## HfIr₂NbO₈ (space group C2/m, No. 12), N on the O site (next to 1 Hf and 2 Ir), 6.25% N doping
PBE results
lattice constant a: 9.407 Å
lattice constant b: 6.385 Å
lattice constant c: 4.694 Å
mean distance from the doped site to its 3 nearest neighbours: 2.026 Å
change in volume per atom: 0.371 %

## Rh₃Te₄ (space group C2/m, No. 12)
PBEsol results
lattice constant a: 12.71 Å
lattice constant b: 4.023 Å
lattice constant c: 6.851 Å
density: 8.961 g/cm³
mean distance to the nearest neighbour: 2.645 Å
β of the conventional cell: 119.9 °

## Cu₂LaSn₂ (space group P4/nmm, No. 129)
PBE results
lattice constant a: 4.524 Å
lattice constant c: 10.71 Å
density: 7.624 g/cm³
mean distance to the nearest neighbour: 2.772 Å
shortest distance between two atoms: 2.561 Å
experiment: a = 4.464, c = 10.509 Å (diffraction)

## Fe₂O₆PbSn (space group R3, No. 146), Al on the Pb site, site fraction 1/4
PBEsol results
lattice constant a: 5.334 Å
lattice constant c: 13.93 Å
mean distance from the doped site to its 6 nearest neighbours: 2.019 Å
change in volume per atom: -3.084 %

## Sr2GaSbO6 (space group P4/mbm)
PBEsol results
lattice constant a: 5.493 Å
lattice constant c: 8.140 Å

## CoNiSi4 (space group R-3m), Sn substituting for Si (10-fold site), 1 in 16
PBE results
lattice constant a: 3.853 Å
lattice constant c: 18.89 Å
mean distance from the doped site to its 10 nearest neighbours: 2.641 Å
change in volume per atom: 3.836 %

## Cd₂STe (space group R3m, No. 160)
PBE results
lattice constant a: 4.434 Å
lattice constant c: 21.81 Å
density: 5.157 g/cm³
mean distance to the nearest neighbour: 2.645 Å
shortest distance between two atoms: 2.560 Å

## Cd₃SeTe₂ (space group Imm2, No. 44)
r2SCAN results
lattice constant a: 4.544 Å
lattice constant b: 13.62 Å
lattice constant c: 6.400 Å
density: 5.627 g/cm³
mean distance to the nearest neighbour: 2.722 Å
shortest distance between two atoms: 2.663 Å